WC predicts that L12 Ni3Ti (Pm-3m) has a V/N of 11.2 Å3/atom. Experiment gives Ni3Ti (P63/mmc) a volume of 11.67 Å³/atom (diffraction).
SevenNet-0 (machine-learned potential) gives TaTl2KO4 (Cm) (under biaxial strain of -1% in the (001) plane) a V/N of 21.9 Å3/atom.